Computed values

cubic PbSr3O4 (Pm-3m), same cell size and shape as Sr3CaO4 by r²SCAN → modulus of rigidity (Hill average) 60.11 GPa, VRH Young's modulus 154.4 GPa, elastic tensor component C11 235.5 GPa, elastic tensor component C12 61.61 GPa, elastic tensor component C44 46.77 GPa
orthorhombic Al6Ru2Ta (Fmmm) by r²SCAN → mean atomic volume 14.7 Å3/atom
Ta2MnPt9 (P4/mmm) by GGA-PBEsol → net spin moment 0.41 Bohr magnetons per atom
rhombohedral TaAg3SSe3 (R3m), +2% biaxial (11-20) strain at constant perpendicular cell length by GGA-PBEsol → calculated direct band gap 2.110 eV
Sn4Te3SeH4I4 (R3m) by HSE06 → calculated energy band gap 0.55 eV
monoclinic Al4CdSbAs3Se (Pm), +2.25% biaxial (100) strain at constant perpendicular cell length by r²SCAN → conduction-band effective mass 0.11 m_0
orthorhombic HfSiGe2 (Amm2) by WC → ΔEf 0.24 eV per atom
orpiment (As2S3) (P21/c), -1% biaxial strain in the (010) plane by rev-vdW-DF2 → mean atomic volume 22.3 Å3/atom; vs experiment: unstrained As2S3 (P21/c): volume = 23.38 Å³/atom (diffraction)